DFT results

* NbNi₃ intermetallic (Fmmm, orthorhombic): LDA cell volume per atom 12 Å^3/atom; vs experiment: NbNi3 (Pmmn): volume 12.44 Å³/atom (diffraction)
* TaInS2 (P-6m2): r2SCAN mean density of states in a window of roughly ±0.2 eV centred on EF 0.334 states/eV per atom, ⟨vF⟩ 5.329 10⁵ m/s, Drude plasma energy ħω_p averaged over directions 3.753 eV, intraband plasma frequency ωp (E ∥ ab) 4.118 eV, c-axis Drude plasma frequency 2.887 eV, ρ0λ averaged over transport directions 22.04 10⁻¹⁶ Ω m²